{"compound": "MgRbBO3", "space_group": "P213", "system": "neutral Rb monovacancy, calculated in a cell of 24 atoms", "method": "GGA-PBEsol", "net spin moment of the cell [μB]": 1.001, "largest spin moment on one atom [μB]": 0.092}
{"compound": "In4PdSr", "space_group": "Cmcm", "method": "DFT-LDA", "volume [Å³/atom]": 23.2}
{"compound": "Sn3CuAg11Sb", "space_group": "Pmm2", "system": "neutral Sn monovacancy (next to 12 Ag), calculated in a cell of 32 atoms", "method": "r²SCAN+SOC", "density of states within about 0.4 eV of the Fermi level [states/eV per atom]": 0.280}
{"compound": "PtCo4Ir3", "space_group": "P4mm", "system": "Zn-on-Ir substitution (site 2 of 3), Zn doping level: 16.7%", "method": "PBEsol+DMFT", "largest lasting moment of a d shell in the paramagnet [μB]": 1.054, "largest instantaneous moment of a d shell [μB]": 1.684}
{"compound": "SnPd6Ca2", "space_group": "P-3m1", "method": "GGA-PBEsol", "formation energy [eV/atom]": -0.57}
{"compound": "SbSe", "space_group": "C2/m", "system": "2D slab, 2-layer", "method": "HSE06+D3(BJ)", "remark": "doubtful", "calculated band gap [eV]": 0.28}
{"compound": "Na2UO4", "space_group": "Pbam", "system": "(100) surface, 11.4 Å film", "method": "r²SCAN", "electron affinity [eV]": 4.13}
{"compound": "NbInO4", "space_group": "C2", "experimental value": "NbInO4 (P2/c): volume 11.96 Å³/atom (diffraction)", "method": "r²SCAN", "volume [Å³/atom]": 12.2}
{"compound": "Cu4BaP2", "space_group": "C2/m", "system": "(110) facet, 11.4 Å thick", "method": "DFT-LDA", "calculated band gap [eV]": 0.00}
{"compound": "Cu2Au3", "space_group": "C2/m", "method": "GGA-PBEsol", "bulk modulus [GPa]": 171}
{"compound": "PdRhY2", "space_group": "P4/mmm", "system": "neutral Pd monovacancy, calculated in a cell of 32 atoms", "method": "rMS-RPBEl", "density of states within about 0.4 eV of the Fermi level [states/eV per atom]": 0.571}
{"compound": "In2CuAgTe4", "space_group": "I-42m", "method": "GGA-PBEsol", "remark": "without LO-TO splitting", "highest zone-center phonon [cm-1]": 176}
{"compound": "Na2Ge3P3", "space_group": "P-1", "system": "Ba substituting for Na (12-fold site), 1 in 8", "method": "DFT-LDA", "remark": "doubtful: it includes the strain energy of another functional's geometry", "substitution energy [eV]": -0.63}
{"compound": "Ni4CuSn", "space_group": "C2/m", "method": "GGA-PBEsol", "formation energy [eV/atom]": -0.10}
{"compound": "CuYOSe", "space_group": "P4/nmm", "method": "HSE", "volume [Å³/atom]": 16.5}
{"compound": "Zr2VAl3", "space_group": "R-3m", "system": "neutral Zr-on-V antisite, 24-atom cell, from the pure elements", "method": "HSE", "remark": "doubtful: it includes the strain energy of another functional's geometry", "formation energy [eV]": 0.64}
{"compound": "AuPd6Pt", "space_group": "P4/mmm", "system": "Ni-on-Pt substitution, 1/4 substitution", "method": "r²SCAN", "substitution energy [eV]": -0.11}
{"compound": "Mg8C8GeN15", "space_group": "C2/m", "system": "large pair separation", "method": "GGA-PBEsol", "net spin moment of the cell [μB]": 2, "largest spin moment on one atom [μB]": 0.086, "interaction energy of the pair (negative for attraction) [eV]": 0.015}
{"compound": "InCu2Zr", "system": "(110) surface slab, approx. thickness 9 Å, Co instead of the outermost Cu", "method": "GGA-PBEsol", "remark": "doubtful", "magnetic moment [μB/atom]": 0.03}
{"compound": "Co2Pt3Cu", "space_group": "P4/mmm", "system": "(101) surface, 7.8 Å film", "method": "AM05", "work function [eV]": 4.65}
{"compound": "PdNi3Ba2P8", "space_group": "P-4m2", "method": "PBEsol+DMFT", "largest lasting moment of a d shell in the paramagnet [μB]": 0.059, "largest instantaneous moment of a d shell [μB]": 0.978, "mass enhancement of the quasiparticles": 1.116}
{"compound": "Pb2HfRuO6", "space_group": "I4/m", "system": "(100) surface, 11.3 Å film", "method": "r²SCAN", "magnetic moment [μB/atom]": 0.20}
{"compound": "AlPtNi", "space_group": "Pnma", "method": "HSE", "remark": "doubtful: it includes the strain energy of another functional's geometry", "formation energy [eV/atom]": -0.84}
{"compound": "IrRu", "space_group": "Pmma", "system": "(001) facet, 9.4 Å thick", "method": "MACE-MPA-0 (machine-learned potential)", "surface energy [J/m2]": 2.61}
{"compound": "PdLa2Ge2", "space_group": "C2/m", "system": "(010) facet, 6.6 Å thick", "method": "PET-OMAD-S (machine-learned potential)", "surface energy [J/m2]": 1.12}
{"compound": "Hf3Fe2In", "space_group": "P4/mmm", "system": "(110) surface, 12.9 Å film", "method": "vdW-DF-cx", "density of states within about 0.2 eV of the Fermi level [states/eV per atom]": 0.749}
{"compound": "Sn5Ge10Si", "space_group": "P3m1", "system": "neutral Sn interstitial, 48-atom cell, from the pure elements", "method": "GGA-PBEsol", "remark": "doubtful: a label or description may not fit the structure that was computed", "formation energy [eV]": 1.01}
{"compound": "Rb2CdF2Cl2", "system": "(100) film, about 9 Å thick (on the ordered crystal's own axes), with Hg for the outermost Cd", "method": "HSE", "calculated smallest direct gap [eV]": 5.109}
{"compound": "Pd3PtSe8", "space_group": "C2/m", "system": "2D slab, layer count 1", "method": "mBEEF", "ionization potential [eV]": 5.88}
{"compound": "NpNa5O6", "space_group": "C2/m", "system": "K-on-Na substitution (site 3 of 3), 1/15 substitution", "method": "GGA-PBEsol", "substitution energy [eV]": 0.57}
{"compound": "ZnCuRhHf", "space_group": "F-43m", "system": "(110) facet, 10.9 Å thick", "method": "DFT-LDA", "density of states within about 0.2 eV of the Fermi level [states/eV per atom]": 0.702}
{"compound": "ZnPd5P", "space_group": "P4/mmm", "system": "neutral Pd interstitial, 28 atoms per supercell, pure elements as reference", "method": "HSE", "remark": "doubtful: it includes the strain energy of another functional's geometry", "formation energy [eV]": 2.21}